Q: What does MEAM (force field) give for the (110) surface of L10 FePt (P4/mmm) (7.6 Å film)?
A: The E_surf is 2.8 J/m².

Q: What does PW91 give for SnTi3(001) (#63) (film thickness 9.4 Å) (remark: doubtful: it includes the strain energy of another functional's geometry)?
A: The E_surf is 1.5 J/m².

Task: estimate the revTPSS result for TiGe2O6(001) (#5) (film thickness 17.6 Å).
Answer: electron affinity (EA) 4.0 eV

Q: What does PBEsol give for YVAl6 (I4mm)?
A: The mean density of states in a window of roughly ±0.2 eV centred on EF is 0.432 states/eV per atom, the modulus of rigidity (Hill average) is 75.71 GPa, the polycrystalline Young's modulus (Hill) is 180.3 GPa, the elastic tensor component C11 is 187.7 GPa, the elastic tensor component C12 is 60.89 GPa and the elastic tensor component C13 is 48.48 GPa.

Q: What does r²SCAN give for a 2D form of β-H2NiO2 (1 layer thick)?
A: The electron band mass is 0.72 m_0.

Q: What does optB86b-vdW give for a 2D form of HfS2?
A: The VBM depth below vacuum is 7.0 eV.

Task: estimate the r2SCAN+D4 result for a neutral Li interstitial in MgCdAl4O8 (F-43m) (28-atom cell, from the pure elements) (remark: doubtful: it includes the strain energy of another functional's geometry).
Answer: formation energy 2.9 eV

Task: estimate the PBE result for beta-Ga2O3(100) (film thickness 17.9 Å).
Answer: VBM depth below vacuum 7.0 eV

Q: What does r2SCAN+D3(BJ)-ATM+SOC give for a (110)-cut slab of HfSi2 (thickness ≈ 11 Å)?
A: The mean density of states in a window of roughly ±0.2 eV centred on EF is 0.326 states/eV per atom.

Task: estimate the SevenNet-l3i5 (machine-learned potential) result for wurtzite-derived WZn3N4.
Answer: volume per atom 13 Å³/atom

Q: What does PBE give for a substitutional tungsten impurity at the molybdenum site (next to 4 Mo and 8 Ru) in Ru5Mo3 (#25) (biaxially strained by +3% in the (001) plane ({10-10} in parent hexagonal indices), 1 out of 12 replaced)?
A: The length of lattice vector a is 2.857 Å, the unit-cell parameter b is 9.055 Å, the length of lattice vector c is 4.642 Å, the mean distance between the dopant and its 12 nearest neighbours is 2.801 Å and the ΔV_atom/V_atom is -0.030 %.

Q: What does LDA give for HfSrO3(100) (#62) (film thickness 11.5 Å) (remark: doubtful: it includes the strain energy of another functional's geometry)?
A: The E_surf is 1.7 J/m².

Q: What does LDA give for a neutral Mo vacancy in 2H-MoSe2 (P63/mmc) (under +3.6% of biaxial strain in the (0001) plane, 24-atom cell, Mo-rich) (remark: doubtful: it includes the strain energy of another functional's geometry)?
A: The formation energy is 5.2 eV.

Q: What does LDA give for a 2D form of VHfS4 (#10) (4 ML) (remark: doubtful)?
A: The work function Φ is 6.0 eV.

Q: What does LDA give for a neutral Ga vacancy in InGa2N3 (I-4m2) (under +2% of biaxial strain in the (001) plane (on the ordered crystal's own axes), 30-atom cell)?
A: The M_tot per cell is 3 μB and the largest on-site spin moment is 0.695 μB.

Q: What does PBEsol give for a neutral Ru vacancy (next to 1 Ge, 6 Ru and 6 Si) in Ru4GeSi3 (R3) (32-atom cell, from the pure elements)?
A: The formation energy is 1.6 eV.

Task: estimate the PBE result for WAlGaO6(100) (#113) (film thickness 9.2 Å).
Answer: VBM depth below vacuum 7.5 eV

Q: What does PBE give for ordered Hf0.5Zr0.5O2(010) (#11) (film thickness 5.4 Å)?
A: The average nearest-neighbor distance ⟨dNN⟩ is 2.061 Å, the slab thickness d between the centres of the outermost atoms is 4.821 Å and the minimum nearest-neighbour distance is 1.996 Å.

Q: What does LDA give for Sn substituting for Ga (site 4 of 4) in Ga4AlP5 (R3m) (8.33% Sn) (remark: doubtful)?
A: The computed maximum gap around the Fermi energy is 1.314 eV.

Q: What does PBE give for a neutral H interstitial in SrRuO3 (Cmcm) (30-atom cell)?
A: The greatest distance moved by any host atom is 0.190 Å.

Task: estimate the r²SCAN result for a substitutional carbon impurity at the phosphorus site in K4PCl (#166) (1/4 substitution) (remark: doubtful).
Answer: mean density of states in a window of roughly ±0.4 eV centred on EF 0.290 states/eV per atom

Q: What does r²SCAN give for a (11-20)-cut slab of ordered Cd0.5Zn0.5O (approximately 8 Å thick, indexed in the ordered unit cell, with Hg on the outermost Cd sites)?
A: The VBM depth below vacuum is 6.3 eV.

Task: estimate the HSEsol result for a 2D form of Sc2Te3.
Answer: electron affinity (EA) 4.6 eV

Q: What does PBEsol give for CoTiZrSi2(100) (#119) (film thickness 7.6 Å)?
A: The mean density of states in a window of roughly ±0.2 eV centred on EF is 0.761 states/eV per atom, the DOS spin polarization near EF is -13.77 % and the largest on-site spin moment is 0.398 μB.

Q: What does PBE give for rutile VO2(001) (#136) (film thickness 5.7 Å)?
A: The mean density of states in a window of roughly ±0.2 eV centred on EF is 0.501 states/eV per atom, the DOS spin polarization near EF is 99.23 % and the largest on-site spin moment is 0.835 μB.

Q: What does PBEsol give for a substitutional lead impurity at the aluminum site (site 2 of 2) in Al2GaInO6 (#146) (1/8 substitution) (remark: doubtful: it includes the strain energy of another functional's geometry)?
A: The substitution energy E_sub is 6.7 eV.

Task: estimate the HSE06@PBE result for LaYO3 (P3m1).
Answer: computed minimum direct energy gap 6.332 eV

Q: What does r2SCAN+rVV10 give for a 2D form of GeSb2Se4 (#160) (1 layer thick) (remark: doubtful)?
A: The VBM depth below vacuum is 5.8 eV.

Q: What does PBEsol give for a (001) film of FeSi (about 9 Å thick) (remark: doubtful)?
A: The length of lattice vector a is 4.402 Å, the unit-cell parameter b is 4.402 Å, the average nearest-neighbor distance ⟨dNN⟩ is 2.275 Å and the thickness between the outermost atoms is 7.344 Å.

Q: What does r2SCAN+D3(BJ) give for alpha-SnO (P4/nmm)?
A: The volume per atom is 17 Å³/atom.
As measured, it has a volume of 18.13 Å³/atom (296 K, diffraction).

Q: What does LAK give for a neutral molybdenum-site vacancy in rutile MoO2 (24-atom simulation cell)?
A: The mean density of states in a window of roughly ±0.4 eV centred on EF is 0.230 states/eV per atom, the DOS spin polarization near EF is 96.70 %, the M_tot per cell is 10 μB and the largest on-site spin moment is 1.864 μB.

Q: What does PET-OMAD-S (machine-learned potential) give for a neutral titanium antisite on the aluminum site (next to 8 Al and 4 Ti) in Al9Nb3Ti4 (#123) (pure-element reservoirs, 32-atom supercell)?
A: The formation energy is -0.6 eV.